Computed values

* AgCNSe (space group Pnnm), biaxial ε∥ = +1.2%, (010) plane: DFT-r2SCAN longest N bond length in the first coordination shell 1.169 angstrom, strain perpendicular to the (010) plane -0.755 %
* BaYLiTe3 (space group P21/m): B1WC calculated minimum direct band gap 1.676 eV
* Rb2CuAuI6 (space group I4/mmm): PET-OMAD-S (machine-learned potential) ΔHf -0.8 eV/atom
* β-cristobalite silica (space group I-42d), biaxial ε∥ = +1.2%, (100) plane: DFT-HSE06 V/N 16 Å^3/atom; vs experiment: unstrained SiO2 (P3221): volume = 12.56 Å³/atom (diffraction)
* hexagonal Ge2Bi2Te5 (space group P-3m1), biaxial ε∥ = -2.4%, (0001) plane: r2SCAN+rVV10 V/N 30 Å^3/atom
* VSn4S10 (space group P-3m1): r2SCAN+rVV10 (remark: doubtful: it includes the strain energy of another functional's geometry) ΔHf -0.6 eV/atom
* CuCN (copper(I) cyanide) (space group P6mm): HSE06+D3 onset of the high-absorption region (α ≥ 10/μm) 3.772 eV, reflectance at 589 nm 8.810 %, refractive index at 589 nm 1.844, optical extinction coefficient at a wavelength of 589 nm 0.000, refractive index at 193 nm 1.501, optical extinction coefficient at a wavelength of 193 nm 0.583; vs experiment: CuCN (phase not stated): refractive index = 1.8 (at 589 nm, middle principal value)
* Mn2N (space group Pnnm), -1% biaxial strain in the (001) plane: MS0 electronic density of states near the Fermi level (within about 0.2 eV) 0.504 states/eV per atom, electron spin polarization in an energy window around EF -14.80 %, largest local spin magnetic moment μ_spin 2.390 Bohr magnetons, total energy per atom referenced to zero strain 3.666 meV per atom, mean in-plane stress (negative in compression) -4.016 GPa; vs experiment: unstrained Mn2N (ξ-Fe2N type, Pbcn): ordered moment = 1.4 μB (for Mn, 230 K, neutron diffraction)
* Hf2CSe (space group P63/mmc): OFR2 V/N 16 Å^3/atom
* γ-indium monoselenide (space group R3m): optB86b-vdW (remark: doubtful: it includes the strain energy of another functional's geometry) energy relative to the P63/mmc phase -1.38 meV per atom
* Ta2O5 (space group P-1), on the lattice of V2O5: HSE06+D3 (remark: doubtful) hole effective mass mh* harmonically averaged over directions 1.837 mₑ
* Pd3Al (space group Pm-3m): PET-MAD-S 1.6 (machine-learned potential) ΔHf -0.6 eV/atom
* Ti2W2Co2NiPt (space group Cmmm): DFT-PBEsol V/N 13 Å^3/atom
* Sn3Sb2Se6 (space group P-31m), [11-20]–[0001] shear strain: +2.25%: DFT-PBEsol electronic density of states near the Fermi level (within about 0.4 eV) 0.185 states/eV per atom, total energy per atom referenced to zero strain 1.254 meV per atom, shearing stress (τ) 0.655 GPa
* Sc2In2AlN5 (space group R3m): PET-OMAD-S (machine-learned potential) elastic constant C44 108.0 GPa, Poisson's ratio (Voigt–Reuss–Hill average) 0.240, polycrystalline P-wave velocity 7.537 km s⁻¹, transverse wave speed cT in a polycrystalline solid 4.410 km s⁻¹, elastic-constant Debye temperature TD 651.8 K
* C3H3BrN2S3 (space group P21/m): r2SCAN+rVV10 V/N 16 Å^3/atom
* NbWB2 (space group Amm2): DFT-PBEsol (remark: doubtful) mean Fermi velocity ⟨vF⟩ 5.948 10⁵ m/s
* LiLa2AuO2Te2 (space group P-4m2), at the lattice parameters of LiLa2AuO2Se2: DFT-PBEsol nearest-neighbor distance averaged over all atoms 2.518 angstrom, average nearest-neighbor distance at the 4-coordinate Te site 2.687 angstrom
* TiNb3Ga4 (space group Pmm2), biaxial ε∥ = +2%, (001) plane: DFT-r2SCAN electronic density of states near the Fermi level (within about 0.2 eV) 0.425 states/eV per atom, total energy per atom referenced to zero strain 11.91 meV per atom, mean in-plane stress (negative in compression) 5.631 GPa
* Sn2Pb2SeTe3 (space group Cmmm): DFT-r2SCAN ρ_calc 7.142 g/cc, nearest-neighbor distance averaged over all atoms 3.144 angstrom, lattice parameter a 9.017 angstrom, b 12.72 angstrom, lattice constant c 4.514 angstrom, average nearest-neighbor distance at the 6-coordinate Pb site 3.188 angstrom
* tetragonal strontium molybdate, P = 4 GPa: DFT-PBEsol V/N 14 Å^3/atom; vs experiment: SrMoO4 (I41/a) at ambient pressure: volume = 14.55 Å³/atom (diffraction)
* LaCuS2 (space group P63/mmc): DFT-r2SCAN calculated band gap 2.4 eV
* Sn4S6SeTe (space group R3m), +1.8% shear strain between [11-20] and [0001]: PET-OMat-S (machine-learned potential) total energy per atom referenced to zero strain 0.541 meV per atom, shearing stress (τ) 0.370 GPa
* In6GaAs6Sb (space group R3m), +2.4% biaxial strain in the (0001) plane: DFT-PBEsol V/N 29 Å^3/atom
* In4AlP3Sb2 (space group I-4m2): MACE-MPA-0 (machine-learned potential) (remark: without LO-TO splitting) highest phonon wavenumber at q = 0 (without LO–TO splitting) 308 cm-1
* PdCrO4 (space group Cmmm), spins parallel: AM05 electronic density of states near the Fermi level (within about 0.4 eV) 0.456 states/eV per atom, electron spin polarization in an energy window around EF 30.60 %, largest local spin magnetic moment μ_spin 1.178 Bohr magnetons
* Mg2HgCdSe4 (space group P3m1): DFT-r2SCAN V/N 28 Å^3/atom
* Sc4NO3 (space group Pm-3m): vdW-DF-C09 bulk modulus K 200 GPa
* BaCrS2 (space group P4/nmm), spins up-down-up-down: DFT-HSE06 largest local spin magnetic moment μ_spin 3.482 Bohr magnetons
* IrNi4 (space group Immm): PET-OMat-S (machine-learned potential) (remark: without LO-TO splitting) highest phonon wavenumber at q = 0 (without LO–TO splitting) 259 cm-1
* IrN2 (iridium pernitride) (space group P21/c), -0.5% [010] uniaxial strain: DFT-PBEsol hole effective mass mh* harmonically averaged over directions 0.407 mₑ, total energy per atom referenced to zero strain 0.658 meV per atom, uniaxial stress σ (positive in tension) -4.341 GPa
* ordered Mg0.5Hg0.5Se (space group Cc): DFT-HSE06 calculated band gap 1.5 eV